DFT results

Within LDA, Fe2Co2PtNi (P6mm, hexagonal) (1/1 SL) is found to have a net moment of 1.4 μB/atom.

Pd4NiCu3 (P4/mmm, tetragonal) was studied in LDA, where its net moment equals 0.2 μB/atom.

Within PBEsol, MoWFe6 (C2/m) (2 + 2 superlattice) is found to have a net moment of 1.3 μB/atom.

Within HSEsol, HfFeIr2Co2Al2 (P-4m2) is found to have a net moment of 0.8 μB/atom.

NdHg (Pm-3m) was studied in r2SCAN+SOC (remark: doubtful: differences from other cells or methods may come from unequal k-meshes, smearings or other settings), where its net moment equals 1.9 μB/atom.

Within HSE06, Ti4GaCuZn6 (P2/m, monoclinic) (1/1 SL) is found to have a net moment of 0.5 μB/atom.

Within WC, Co4Ag2AlSn (P4/mmm, tetragonal) (1/1 SL) is found to have a net moment of 0.4 μB/atom.

CoSi (Pmmn) was studied in LDA, where its net moment equals 0.1 μB/atom.

Within PBEsol, Mn2CoGa (F-43m, cubic) (remark: doubtful) is found to have a net moment of 0.5 μB/atom. In experiments on Mn2CoGa (F-43m), the saturation moment per atom is 0.505 μB (polycrystal, SQUID magnetometry at 5 K in 5 T).

Within PBEsol+U, LaCmCl6 (P-6, hexagonal) is found to have a net moment of 0.9 μB/atom.

Within rVV10, a sheet of Mn2SSe2 (two layers, parallel, Se over Se) is found to have a net moment of 1.5 μB/atom.

A two-dimensional structure of CrSCl (2L, θ = 180°, Cl atop Cr) was studied in rVV10, where its net moment equals 1.0 μB/atom.

Within PBEsol, L12 MnNi3 (Pm-3m, cubic) is found to have a net moment of 1.1 μB/atom. Experiment gives MnNi3 (Pm-3m) a saturation moment per atom of 1.1 μB (Cu3Au type, 0 K, ordered state).

Os2MnCoSn8 (P422, tetragonal) (1/1 SL) was studied in PBEsol, where its net moment equals 0.2 μB/atom.

Within HSE06, MnPtSe2S2 (P21/m, monoclinic) (2/2 SL) is found to have a net moment of 0.5 μB/atom.

TaTiMn4B2 (Amm2, orthorhombic) (1/1 SL) was studied in mBEEF, where its net moment equals 0.3 μB/atom.